Crystal; Space group; System; Theory; Result; experimental value
BaSbO3; C2/m; -; PBEsol; "lattice constant a 10.33 angstrom; b-axis length 5.959 angstrom; c-axis length 6.001 angstrom; calculated density 6.771 g/cc; nearest-neighbor distance averaged over all atoms 2.184 angstrom; angle between the a and c axes of the conventional cell 125.4 deg"; -
Fe-Ir-Al compound Fe4IrAl5; P4/mmm; +1.6% biaxial strain parallel to (001); PBEsol; "lattice constant a 2.929 angstrom; c-axis length 14.11 angstrom; calculated density 7.551 g/cc; nearest-neighbor distance averaged over all atoms 2.496 angstrom; longest Al bond length in the first coordination shell 3.106 angstrom; out-of-plane strain ε_⊥ for the (001) orientation -1.439 %"; -
NaCl-type ThS; -; -; r2SCAN; "lattice constant a 5.724 angstrom; calculated density 9.353 g/cc; nearest-neighbor distance averaged over all atoms 2.862 angstrom"; a = 5.685 Å (NaCl type, 298 K), density = 9.54 g/cm³ (NaCl type, X-ray density, X-ray diffraction)
Ni-Al compound NiAl2; C2/m; +0.75% biaxial strain parallel to (100); r2SCAN; "lattice constant a 13.30 angstrom; b-axis length 2.800 angstrom; c-axis length 4.493 angstrom; calculated density 4.656 g/cc; nearest-neighbor distance averaged over all atoms 2.474 angstrom; minimum first-shell distance around Ni 2.442 angstrom"; -
titanium oxide (TiO2); P63/mmc; -; PBEsol; "lattice constant a 5.903 angstrom; c-axis length 9.622 angstrom; calculated density 1.827 g/cc; nearest-neighbor distance averaged over all atoms 1.806 angstrom; minimum first-shell distance around O 1.806 angstrom; longest O bond length in the first coordination shell 1.806 angstrom"; TiO2 (rutile, P42/mnm): density = 4.25 g/cm³
zinc sulfide (ZnS); P3m1; -; r2SCAN; "lattice constant a 3.809 angstrom; c-axis length 43.60 angstrom; calculated density 4.134 g/cc; nearest-neighbor distance averaged over all atoms 2.333 angstrom"; ZnS (wurtzite 2H, P63mc): density = 4.09 g/cm³ (X-ray density)
copper mercury indium sulfide (Cu2HgIn2S5); Cm; -; r2SCAN; "lattice constant a 20.70 angstrom; b-axis length 3.967 angstrom; c-axis length 5.593 angstrom; calculated density 5.383 g/cc; nearest-neighbor distance averaged over all atoms 2.360 angstrom; angle between the a and c axes of the conventional cell 105.4 deg"; -
tetragonal SrCuO2; -; pressure: 8 GPa; r2SCAN; "lattice constant a 3.853 angstrom; c-axis length 3.339 angstrom; calculated density 6.136 g/cc; nearest-neighbor distance averaged over all atoms 2.082 angstrom; minimum first-shell distance around O 1.926 angstrom; longest O bond length in the first coordination shell 1.926 angstrom"; "SrCuO2 (Cmcm) at ambient pressure: density = 5.32 g/cm³ (single crystal, X-ray density); SrCuO2 (P4/mmm) at ambient pressure: a = 3.926, c = 3.432 Å (powder)"
antiperovskite Sc3InN; -; pressure: 1.5 GPa; r2SCAN; "lattice constant a 4.444 angstrom; calculated density 4.988 g/cc; nearest-neighbor distance averaged over all atoms 2.406 angstrom; minimum first-shell distance around Sc 2.222 angstrom; longest Sc bond length in the first coordination shell 2.222 angstrom; relative change in volume ΔV/V_0 -1.281 %"; Sc3InN (cubic, Pm-3m) at ambient pressure: a = 4.448 Å
SnGe4Si7; P3m1; -; r2SCAN; "lattice constant a 3.957 angstrom; c-axis length 19.48 angstrom; calculated density 3.809 g/cc; nearest-neighbor distance averaged over all atoms 2.401 angstrom; minimum first-shell distance around Sn 2.529 angstrom; longest Sn bond length in the first coordination shell 2.595 angstrom"; -
Ti3Pt2NiGe3; P3m1; -; HSE06; "lattice constant a 4.122 angstrom; c-axis length 10.11 angstrom; calculated density 9.049 g/cc; nearest-neighbor distance averaged over all atoms 2.485 angstrom"; -
α-PbO2; -; pressure: 6 GPa; r2SCAN; "lattice constant a 5.060 angstrom; b-axis length 5.777 angstrom; c-axis length 5.385 angstrom; calculated density 10.09 g/cc; nearest-neighbor distance averaged over all atoms 2.110 angstrom; minimum first-shell distance around O 2.110 angstrom"; "PbO2 (Pbcn): a = 4.947, b = 5.951, c = 5.497 Å (diffraction, on the paper's own axes); PbO2 (α, columbite, Pbcn) at ambient pressure: density = 9.8 g/cm³ (X-ray density)"